Within PBEsol+SOC, TaAu3 in No. 187 is found to have a volume per atom of 17 Å^3/atom.
Experimentally, MnGa2S4 (C2/c) has a volume of 20.77 Å³/atom (diffraction). MnGa2S4 in I-4 was studied in PBEsol, where its volume per atom equals 21 Å^3/atom.
Sc3Ru2Al in P4/mmm was studied in optPBE-vdW, where its volume per atom equals 18 Å^3/atom.
Ti3In in No. 139 was studied in r²SCAN, where its volume per atom equals 18 Å^3/atom.
V5Pt in No. 65 was studied in HISS, where its volume per atom equals 13 Å^3/atom.
Within r²SCAN, In3BN3P in No. 156 is found to have a volume per atom of 15 Å^3/atom.
Pb2SnNbO6 in No. 160 was studied in HSE06, where its volume per atom equals 15 Å^3/atom.
Within GFN1-xTB (tight binding), GeBi4Te7 in No. 164 is found to have a volume per atom of 29 Å^3/atom.